Crystal & Space group & Case & Theory & Remark & Result & experimental value \\
\hline
intermetallic Al$_{2}$WMo$_{3}$ & P2/m, No. 10 & - & GGA-PBEsol & - & average distance from W to its 8 nearest neighbors 2.715 Å; average distance from Al to its 8 nearest neighbors 2.710 Å & - \\
Ca6N2SbAs & Fm-3m & - & WC & - & hole effective mass (harmonic mean over directions) 0.170 mₑ; shear modulus (VRH average) 56.22 GPa; isotropic Young's modulus in the Voigt–Reuss–Hill (VRH) scheme 130.9 GPa; mixing energy relative to Ca$_{3}$NSb and Ca$_{3}$NAs in the Pm$\bar{3}$m structure 4.628 meV per atom & - \\
hcp Cd(0001) surface & - & 10.6 Å film & GGA-PBEsol & - & surface energy γ 0.4 J m-2 & Cd (phase not stated): mean surface energy = 0.675 J/m² (563 to 573 K) \\
Si3CGe2 & Cm & As substituting for Ge (site 4 of 4), 12.5% As & DFT-LDA & - & D(E) averaged from about 0.4 eV below to about 0.4 eV above E$_{F}$ 0.137 states/eV per atom & - \\
NbO2 & I41/a & Ta substituting for Nb, 1 in 8 & GGA-PBEsol & - & substitution energy -0.2 eV & - \\
intermetallic Co$_{3}$Ni & P4/mmm, No. 123 & - & GGA-PBEsol & - & incompressibility 238 GPa & - \\
Hf$_{2}$CN & P2/m, No. 10 & - & GGA-PBEsol & - & D(E) averaged from about 0.4 eV below to about 0.4 eV above E$_{F}$ 0.226 states/eV per atom & - \\
intermetallic Pt$_{3}$Fe & P4/mmm, No. 123 & - & GGA-PBEsol & - & D(E) averaged from about 0.4 eV below to about 0.4 eV above E$_{F}$ 0.978 states/eV per atom; maximum local spin moment 3.299 μ_B & Pt3Fe (phase not stated): ordered moment = 3.3 μB (for Fe) \\
HfZr3O8 & Immm & neutral O vacancy (site 1 of 3), 24-atom cell, from the pure elements & GGA-PBE & - & defect formation energy 6.8 eV & - \\
cadmium zinc telluride Cd$_{3}$ZnTe$_{4}$ & P$\bar{4}$3m, No. 215 & - & GGA-PBE & - & E$_{form}$ -0.5 eV atom⁻¹ & - \\
cadmium zinc selenide CdZn$_{2}$Se$_{3}$ & P3m1, No. 156 & - & GGA-PBE & - & theoretical largest energy gap near the Fermi level 0.713 eV; theoretical E$_{gap}$ (HOMO-LUMO) 0.713 eV & - \\
AgCl$_{6}$Cs$_{2}$In double perovskite & - & - & DFT-LDA & - & V/N 26 A^3/atom & volume = 28.68 Å³/atom (213 K, diffraction) \\
intermetallic RuCuAl$_{4}$(100) surface & I422, No. 97 & 8.9 Å film & PET-OMAD-S (machine-learned potential) & - & surface energy γ 1.8 J m-2 & - \\
Cu(110) surface & Fm$\bar{3}$m, No. 225 & 3.8 Å film & revPBE & doubtful & D(E) averaged from about 0.2 eV below to about 0.2 eV above E$_{F}$ 0.324 states/eV per atom & - \\
pyrite FeS2 & Pa-3 & - & PET-OMat-S (machine-learned potential) & - & V/N 13 A^3/atom & volume = 13.24 Å³/atom (diffraction) \\
titanium silicide TiSi & Cmmm, No. 65 & (100) face, 7.2 Å film & GGA-PBE & doubtful: it includes the strain energy of another functional's geometry & surface energy γ 1.5 J m-2 & - \\
Ga$_{3}$Al$_{2}$P$_{2}$As$_{3}$ & R3m, No. 160 & - & SCAN & - & theoretical direct gap E$_{g}$,dir 1.174 eV & - \\
nickeline (NiAs) & - & - & r2SCAN meta-GGA & - & V/N 14 A^3/atom & volume = 14.07 Å³/atom (diffraction) \\
intermetallic CoIr$_{2}$(0001) surface & P$\bar{3}$m1, No. 164 & 19.1 Å film & PW91 & - & D(E) averaged from about 0.2 eV below to about 0.2 eV above E$_{F}$ 1.260 states/eV per atom; spin polarisation in the vicinity of the Fermi level -14.00 %; maximum local spin moment 1.603 μ_B & - \\
orthorhombic tridymite (SiO$_{2}$) & C222$_{1}$, No. 20 & - & PBE+D3 & - & theoretical E$_{gap}$ 5.5 eV & SiO2 (amorphous): band gap = 8.9 eV (approximate) \\
SnGeS$_{2}$TeSe & - & freestanding sheet & GGA-PBEsol & - & work function Φ 5.3 eV & - \\
β-Sn3N4 & P63/m & (0001) surface, 8.7 Å film & GGA-PBE & - & mean nearest-neighbor separation 2.026 Å; distance between the top and bottom atomic planes of the slab 7.684 Å; min. internuclear distance 1.968 Å & - \\
barium strontium silicide BaSrSi$_{4}$ & P$\bar{3}$m1, No. 164 & substitutional indium impurity at the silicon site (In$_\text{Si}$) (site 1 of 2), 1 in 16 & MACE-MPA-0 (machine-learned potential) & - & substitution energy 0.3 eV & - \\
cobalt platinum silicide CoPtSi$_{2}$ & P2$_{1}$, No. 4 & (001) face, 9.6 Å film & GGA-PBE & - & mean nearest-neighbor separation 2.351 Å; distance between the top and bottom atomic planes of the slab 8.565 Å; min. internuclear distance 2.285 Å & - \\
Ga$_{2}$Al$_{2}$N$_{3}$As & Cm, No. 8 & substitutional lead impurity at the gallium site (Pb$_\text{Ga}$) (3-fold site), 12.5% Pb & DFT-LDA & - & lattice constant a 12.46 Å; b lattice parameter 3.291 Å; unit-cell parameter c 5.798 Å; mean distance between the dopant and its 3 nearest neighbours 2.349 Å; volume change per atom 2.589 % & - \\
Al$_{5}$As$_{2}$Sb$_{3}$(100) surface & I$\bar{4}$m2, No. 119 & 8.5 Å film & GGA-PBE & - & ionization energy 4.9 eV & - \\
ullmannite-type PdSbS & P213 & (001) surface, 12.5 Å film & GGA-PBEsol & - & ionization energy 4.8 eV & - \\
Hf3CN2 & P-3m1 & neutral Hf vacancy (next to 3 C and 3 N), 24-atom cell & vdW-DF-cx & - & D(E) averaged from about 0.4 eV below to about 0.4 eV above E$_{F}$ 0.162 states/eV per atom & - \\
Cd$_{3}$HgSTe$_{2}$Se & Cm, No. 8 & neutral selenium vacancy defect (v$_\text{Se}$), 32-atom cell, from the pure elements & rev-vdW-DF2 & doubtful: it includes the strain energy of another functional's geometry & defect formation energy 1.6 eV & - \\
gallium indium arsenide GaInAs$_{2}$ & P3m1, No. 156 & - & DFT-LDA & - & theoretical E$_{gap}$ (HOMO-LUMO) 0.000 eV & - \\
Sr2ZrTiO6 & I4/m & (100) surface, 11.2 Å film & PET-MAD-S 1.6+D3(BJ) (machine-learned potential) & - & surface energy γ 1.4 J m-2 & - \\
chalcopyrite MgSiAs2 & I-42d & (110) surface, 8.4 Å film & revPBE+D3(BJ) & - & ionization energy 4.9 eV & - \\